Calculated properties

Ba3HfTi2O9 [#38] / r2SCAN / lattice constant a 12.04 Å / length of lattice vector b 5.801 Å / unit-cell edge length c 5.830 Å / calculated density 6.768 g/cc / mean nearest-neighbour (NN) spacing 2.108 Å / shortest bond length from Ti to its first coordination sphere 1.858 Å
ordered Sb2S0.5Te2.5 [#6], -1.5% axial strain in the [001] direction / PBE+D3(BJ) / lattice constant a 7.295 Å / length of lattice vector b 4.232 Å / unit-cell edge length c 10.02 Å / calculated density 6.384 g/cc / mean nearest-neighbour (NN) spacing 2.911 Å / shortest bond length from Te to its first coordination sphere 2.974 Å
Ba2SrV2O7 [I4/mmm] / PBE+U / lattice constant a 4.032 Å / unit-cell edge length c 20.77 Å
TaNbO5 [#6], under an applied pressure of 6 GPa / r2SCAN / lattice constant a 3.807 Å / length of lattice vector b 3.824 Å / unit-cell edge length c 6.740 Å / calculated density 6.233 g/cc / mean nearest-neighbour (NN) spacing 1.906 Å / shortest bond length from Ta to its first coordination sphere 1.915 Å
FeCoNi2 [#47], -2% biaxial strain parallel to (001) / PBEsol / lattice constant a 2.392 Å / length of lattice vector b 3.479 Å / unit-cell edge length c 4.953 Å / calculated density 9.356 g/cc / mean nearest-neighbour (NN) spacing 2.392 Å / shortest bond length from Ni to its first coordination sphere 2.392 Å
InGaS3 [#148], -0.75% axial strain in the [0001] direction / PBE / lattice constant a 6.434 Å / unit-cell edge length c 17.31 Å / calculated density 4.507 g/cc / mean nearest-neighbour (NN) spacing 2.470 Å / shortest bond length from S to its first coordination sphere 2.446 Å / longest S bond length in the first coordination shell 2.755 Å
PdCuAuGe [#216], under an applied pressure of 5 GPa / PBEsol / lattice constant a 6.154 Å / calculated density 12.53 g/cc / mean nearest-neighbour (NN) spacing 2.665 Å / mean Ge-site bond distance (CN = 8) 2.665 Å
ordered LiTa0.5Nb0.5O3 [#148], -0.5% axial strain in the [11-20] direction / PBEsol / lattice constant a 5.162 Å / unit-cell edge length c 13.75 Å / calculated density 6.042 g/cc / mean nearest-neighbour (NN) spacing 1.980 Å / shortest bond length from O to its first coordination sphere 1.976 Å / longest O bond length in the first coordination shell 1.989 Å
BeNi [#221] / PBE / lattice constant a 2.611 Å / calculated density 6.317 g/cc / mean nearest-neighbour (NN) spacing 2.261 Å; vs expt.: a = 2.625 Å (B2), density = 6.25 g/cm³ (B2)
ordered Sn0.5Si2.5Ge2C [#6], -0.5% biaxial strain parallel to (001) / PBEsol / lattice constant a 7.367 Å / length of lattice vector b 3.040 Å / unit-cell edge length c 9.423 Å / calculated density 4.527 g/cc / mean nearest-neighbour (NN) spacing 2.155 Å / shortest bond length from Si to its first coordination sphere 1.855 Å
CoPd [#166], +1.5% biaxial strain parallel to (10-10) / PBEsol / lattice constant a 2.633 Å / unit-cell edge length c 12.87 Å / calculated density 10.52 g/cc / mean nearest-neighbour (NN) spacing 2.633 Å / shortest bond length from Co to its first coordination sphere 2.633 Å / longest Co bond length in the first coordination shell 2.687 Å
Pb2SnSe3 [#164], under an applied pressure of 4 GPa / PBE / lattice constant a 4.255 Å / unit-cell edge length c 10.43 Å / calculated density 7.819 g/cc / mean nearest-neighbour (NN) spacing 2.998 Å / shortest bond length from Pb to its first coordination sphere 3.028 Å / longest Pb bond length in the first coordination shell 3.034 Å
Nb2AlC MAX phase [P63/mmc], +1.5% biaxial strain in the (0001) plane / PBE / lattice constant a 3.163 Å / unit-cell edge length c 13.77 Å / calculated density 6.261 g/cc / mean nearest-neighbour (NN) spacing 2.366 Å / shortest bond length from Nb to its first coordination sphere 2.196 Å / longest Nb bond length in the first coordination shell 2.196 Å; vs expt.: unstrained Nb2AlC (P63/mmc): a = 3.107, c = 13.888 Å (X-ray diffraction), density = 6.44 g/cm³ (ceramic)
Rb4Fe3O6 [#12] / PBE+U / lattice constant a 9.785 Å / length of lattice vector b 6.513 Å / unit-cell edge length c 8.312 Å / conventional-cell β 91.10 degrees
Hf5MnBi2 [#140] / PBE / lattice constant a 11.13 Å / unit-cell edge length c 5.695 Å
CsH2SbO4 [#4], -1.5% biaxial strain parallel to (001) / PBE / lattice constant a 5.085 Å / length of lattice vector b 6.917 Å / unit-cell edge length c 8.576 Å / calculated density 3.637 g/cc / mean nearest-neighbour (NN) spacing 1.521 Å / shortest bond length from Sb to its first coordination sphere 1.881 Å